PbSiCl₆ (space group P312)
functional: r2SCAN meta-GGA
remark: doubtful: it includes the strain energy of another functional's geometry
formation energy per atom: -1.21 eV atom⁻¹

B₈P₃As₂Sb₃ (space group P3m1)
functional: PET-MAD-S 1.6 (machine-learned potential)
formation energy per atom: 0.04 eV atom⁻¹

ordered Ga₀.₈In₀.₂N (space group R3̄m)
functional: MACE-MPA-0 (machine-learned potential)
formation energy per atom: 0.06 eV atom⁻¹

ReSSe (space group P3̄m1)
functional: PBE+D3(BJ)
formation energy per atom: -0.26 eV atom⁻¹

MgZnSn₂O₆ (space group R3)
functional: SevenNet-0 (machine-learned potential)
formation energy per atom: -1.84 eV atom⁻¹

IrNiCu₂ (space group Pmm2)
functional: MACE-MPA-0 (machine-learned potential)
formation energy per atom: 0.08 eV atom⁻¹

CdSiN2 (space group R3m)
functional: PET-OMat-S+D3(BJ) (machine-learned potential)
formation energy per atom: -0.24 eV atom⁻¹

bismuth phosphide (space group R3m)
functional: DFT (PBE)
formation energy per atom: 0.05 eV atom⁻¹

GeSc2SeTe3 (space group Imm2)
functional: DFT-LDA
remark: doubtful: it includes the strain energy of another functional's geometry
formation energy per atom: -0.90 eV atom⁻¹

DyNi₂B₂ (space group C2/c)
functional: DFT (PBE)
formation energy per atom: -0.56 eV atom⁻¹

Fe6GaBi (space group P-6m2)
functional: DFT-LDA
formation energy per atom: 0.16 eV atom⁻¹

RuAl₂ (space group Pmmn)
functional: DFT (PBE)
formation energy per atom: -0.34 eV atom⁻¹

CoAgSb₄ (space group P2₁/c)
functional: SevenNet-l3i5 (machine-learned potential)
formation energy per atom: -0.06 eV atom⁻¹

AuAlTe₂ (space group R3m)
functional: DFT (PBE)
formation energy per atom: -0.12 eV atom⁻¹

AgCuSn₂ (space group Pnnm)
functional: MACE-MPA-0 (machine-learned potential)
formation energy per atom: 0.04 eV atom⁻¹

RuNi₃Si₂ (space group P3̄m1)
functional: SevenNet-0 (machine-learned potential)
formation energy per atom: -0.51 eV atom⁻¹

zirconium(IV) sulfide (space group P4₂/nmc)
functional: PBE+D2
remark: doubtful: it includes the strain energy of another functional's geometry
formation energy per atom: -1.31 eV atom⁻¹
expt.: ZrS2 (P-3m1): formation enthalpy = -135.3 kcal/mol (298 K)

Ba₂TiSnO₆ (space group Amm2)
functional: DFT (PBE)
formation energy per atom: -2.64 eV atom⁻¹

Cu₂TlSe₂ (space group I4/mmm)
functional: r2SCAN meta-GGA
formation energy per atom: -0.32 eV atom⁻¹
expt.: formation enthalpy = -118.6 kJ/mol (298 K, EMF of cells with a Cu+ solid electrolyte)

BaSrTiSnO₆ (space group F4̄3m)
functional: DFT (PBE)
remark: doubtful: it includes the strain energy of another functional's geometry
formation energy per atom: -2.64 eV atom⁻¹

ordered WS₀.₇₅Se₁.₂₅ (space group Cm), Cm order with 40% unlike pairs
functional: r²SCAN+D3(BJ)
formation energy per atom: -0.75 eV atom⁻¹

Ni₂Cr₃CGe₃ (space group P6₃/mcm)
functional: DFT (PBE)
formation energy per atom: -0.11 eV atom⁻¹

Sn4Ge9Si3 (space group P3m1)
functional: DFT-LDA
remark: doubtful: it includes the strain energy of another functional's geometry
formation energy per atom: 0.08 eV atom⁻¹

ordered AlP₀.₃₇₅As₀.₆₂₅ (space group Cm), Cm order with 50% unlike pairs
functional: DFT (PBE)
formation energy per atom: -0.53 eV atom⁻¹

HfVSe₄ (space group P2/m)
functional: r2SCAN meta-GGA
remark: doubtful: it includes the strain energy of another functional's geometry
formation energy per atom: -1.14 eV atom⁻¹

Co₃Cu₃Sn₂ (space group R3̄m)
functional: DFT (PBEsol)
formation energy per atom: 0.09 eV atom⁻¹

LaWP3 (space group R-3c)
functional: DFT (PBEsol)
formation energy per atom: -0.54 eV atom⁻¹

W₂HfS₄Se₂ (space group Cm)
functional: DFT (PBE)
remark: doubtful: it includes the strain energy of another functional's geometry
formation energy per atom: -0.88 eV atom⁻¹

Sn2SeTe3 (space group P3m1)
functional: LAK
remark: doubtful: it includes the strain energy of another functional's geometry
formation energy per atom: 0.11 eV atom⁻¹

MoZn₃ (space group Pm3̄m)
functional: PET-OMat-S (machine-learned potential)
formation energy per atom: -0.03 eV atom⁻¹

In2AlN2Sb (space group Imm2)
functional: r2SCAN meta-GGA
formation energy per atom: -0.13 eV atom⁻¹

Y₂GaAlN₄ (space group Imma), Imma order with 46% unlike pairs
functional: DFT (PBEsol)
formation energy per atom: -1.15 eV atom⁻¹